* PtGe₂ in #139: PET-OMat-S (machine-learned potential) energy difference ΔE with respect to the Pnnm phase 340.8 meV per atom
* MgGePb2N4 in Fmm2: DFT-PBEsol crystal density 7.618 g/cm^3, average distance from each atom to its closest neighbor 2.032 Å
* gray tin (Sn): MACE-MPA-0 (machine-learned potential) volume 35.8 A^3/atom; vs experiment: volume = 34.19 Å³/atom (diffraction)
* Al2B2N3Sb in Pmm2: rev-vdW-DF2 crystal density 3.768 g/cm^3, average distance from each atom to its closest neighbor 1.660 Å, a-axis length 3.210 Å, b 5.814 Å, unit cell dimension c 5.652 Å, mean bond length between the Sb site and its 2 nearest neighbours 2.037 Å